First-principles data

## YNi3Zn2 (P6/mmm)
r2SCAN+rVV10 results
atomic volume: 14 Å3/atom

## lithium hexachlorohafnate (Li2HfCl6) (R-3)
r2SCAN+D4 results
net spin moment: 0.0 Bohr magnetons per atom

## Ba2NiIrBr (barium nickel iridium bromide) (P-6m2)
phonons alone in PBEsol, at 300 K results
electronic mean free path ℓ at T = 300 K: 10.9 nm

## magnesium imide (MgNH) (P4/nmm)
vdW-DF-cx results
atomic volume: 11 Å3/atom
lab value: MgNH (P6/m): volume 11.87 Å³/atom (300 K, diffraction)

## Li6MgBr6Cl2 (Fm-3m)
hybrid DFT (HSE06) results
calculated smallest direct gap: 6.21 eV

## LiMoS2 (lithium molybdenum sulfide) (P-1)
r2SCAN+rVV10 results
remark: without LO-TO splitting
highest phonon wavenumber at q = 0 (without LO–TO splitting): 428 1/cm

## BaSbO2Cl (Cmcm)
hybrid DFT (HSE06) results
calculated band-gap energy: 4.0 eV

## Tb4Sb3 (terbium antimonide) (I-43d)
DFT (r2SCAN) results
remark: 4f moments left out
net spin moment: 0.0 Bohr magnetons per atom

## TlAlO2 (thallium aluminum oxide) (Fd-3m)
hybrid DFT (HSE06) results
calculated band-gap energy: 3.4 eV

## δ-AuSn (P63/mmc)
DFT (r2SCAN) results
atomic volume: 23 Å3/atom
lab value: volume 22.35 Å³/atom (diffraction)

## dihydrogen monoxide (H2O) (Ibam)
r2SCAN+rVV10 results
calculated band-gap energy: 5.0 eV
lab value: H2O (ice, P63/mmc): optical gap 7.4 eV (ultraviolet absorption edge)

## KAg2PS4 (I-42m)
DFT (r2SCAN) results
formation energy per atom: -0.6 eV per atom